Computed values

Ag3 Ca4 Ge1 (R-3m), pressurized to 4.5 GPa / r2SCAN / lattice parameter a: 5.016 angstrom / unit cell dimension c: 24.88 angstrom / ρ: 5.113 g/cm3 / mean nearest-neighbor separation: 3.048 angstrom / minimum distance from Ca to its nearest neighbors: 3.031 angstrom / longest Ca bond length in the first coordination shell: 3.558 angstrom
WIr8 (I4/mmm) / vdW-DF-C09 / density of states within about 0.2 eV of the Fermi energy: 0.758 states/eV per atom
Mn1 Ta4 (I4/m) / PET-OMat-S (machine-learned potential) / lowest optical phonon frequency at Γ (imaginary shown as negative): 110.0 cm-1
In3 N6 Sc2 Y1 (P3m1) / SevenNet-l3i5 (machine-learned potential) / ΔH_f: -0.80 eV/atom
C20H17ClN2O4 (P1) / optB88-vdW / calculated direct gap E_g,dir: 3.157 eV
LiAg2SbCl6 (R3) / PBEsol / mean atomic volume: 23.1 Å^3/atom
Sc2LiCu2 (I4/mmm), on the lattice of Sc2PtCu2 / PBEsol / density of states within about 0.2 eV of the Fermi energy: 0.633 states/eV per atom / G_H: 34.78 GPa / isotropic Young's modulus in the Voigt–Reuss–Hill (VRH) scheme: 91.96 GPa / elastic modulus C11: 108.6 GPa / elastic modulus C12: 78.73 GPa / elastic modulus C13: 66.48 GPa
Al4 Co1 Nb1 Ni2 (P4/mmm) / PET-OMat-S (machine-learned potential) / bulk modulus B: 147 GPa
Ca1 Cu4 O6 Pb1 (Pmm2) / MVS / density of states within about 0.4 eV of the Fermi energy: 0.332 states/eV per atom
Au2 In1 Sn1 (Pmmn), initially P21/m / MACE-MPA-0 (machine-learned potential) / mean atomic volume: 23.6 Å^3/atom
Ga2Al2B3N7 (R3m) / MACE-MPA-0 (machine-learned potential) / mean atomic volume: 8.8 Å^3/atom
O9 Pb1 Si4 (C2) / PBEsol / mean atomic volume: 11.1 Å^3/atom
Ag1 Nb3 Ta2 (Cmmm) / PBEsol / density of states within about 0.2 eV of the Fermi energy: 1.014 states/eV per atom / G_H: 58.18 GPa / isotropic Young's modulus in the Voigt–Reuss–Hill (VRH) scheme: 158.0 GPa / ν_VRH: 0.358 / longitudinal acoustic velocity (polycrystalline average): 4.699 km/s / polycrystalline transverse sound velocity: 2.212 km/s
As2 Cd1 Pb1 (Ama2) / HSE06 / calculated band gap: 0.00 eV
Ni3 Ti1 (R-3m) / MEAM (force field) / mean atomic volume: 12.0 Å^3/atom; vs observed: Ni3 Ti1 (P63/mmc): volume = 11.67 Å³/atom (diffraction)
Co1 Ga1 Mn1 Ti1 (F-43m) / mTASK / density of states within about 0.2 eV of the Fermi energy: 0.397 states/eV per atom / average v_F: 3.449 10⁵ m/s / spin polarization ratio near the Fermi energy: -3.64 % / largest local magnetic moment (spin contribution): 3.907 Bohr magnetons